DFT results

| crystal | symmetry | case | method | remark | result | experiment |
|---|---|---|---|---|---|---|
| vanadium diselenide (VSe2) | P-3m1 | antiferromagnetic order between adjacent (0001) planes | rev-vdW-DF2 | - | electronic density of states near the Fermi level (within about 0.4 eV) 0.667 states/eV per atom; largest local spin magnetic moment μ_spin 0.354 Bohr magnetons; ΔE with respect to the FM-initialized state -1.04 meV per V atom | - |
| AuUSb2 | P4/nmm | under biaxial strain of +2% in the (001) plane | HSE06 | - | calculated energy band gap 0.00 eV | - |
| Zr2NiAu | Pmc21 | - | PBEsol | - | electronic density of states near the Fermi level (within about 0.2 eV) 0.957 states/eV per atom | - |
| Co4NiGe2 | R-3m | - | r2SCAN | - | electronic density of states near the Fermi level (within about 0.2 eV) 0.515 states/eV per atom; near-E_F spin polarization 1.41 %; largest local spin magnetic moment μ_spin 1.283 Bohr magnetons | - |
| In2NiO4 | Imma | - | PBEsol | doubtful | electronic density of states near the Fermi level (within about 0.4 eV) 0.334 states/eV per atom; near-E_F spin polarization -13.19 % | - |
| body-centered cubic argon | - | - | HSE06+D3 | - | calculated energy band gap 10.18 eV | Ar (Fm-3m): band gap 14.16 eV (limit of the j=3/2 exciton series) |
| Pd3NiAu2 | P4/mmm | spins ferromagnetic | r2SCAN | - | net spin moment 0.25 μB/atom | - |
| CrB-type vanadium monoboride | - | - | r2SCAN | - | longest B bond length in the first coordination shell 1.789 Å | - |
| Ga6Sr4O12S | I-43m | - | SevenNet-l3i5+D3(BJ) (machine-learned potential) | - | atomic volume 18.7 A^3/atom | - |
| C2H8MgN2O4S2 | P21/c | at 4 GPa | rVV10 | - | atomic volume 10.2 A^3/atom | C2H8MgN2O4S2 (P21/c) at ambient pressure: volume 12.83 Å³/atom (diffraction) |
| zircon-type scandium phosphate | - | uniaxial strain ∥ [100]: +2.4% | HSE06 | - | calculated direct band gap 6.905 eV | - |
| gallium arsenate (GaAsO4) | P2_1/c | - | rSCAN | - | calculated direct band gap 1.805 eV | - |